How well do first-principles methods describe Zr(BH4)4 (P-43m)?

Density
- calculated, r2SCAN+rVV10: 1.3 g/cm³
- experiment: 1.13 g/cm³
- experiment: 1.11 g/cm³
- experiment: 1.179 g/cm³

Volume
- calculated, r2SCAN+rVV10: 9.13 Å³/atom
- experiment: 9.48 Å³/atom (100 K, diffraction)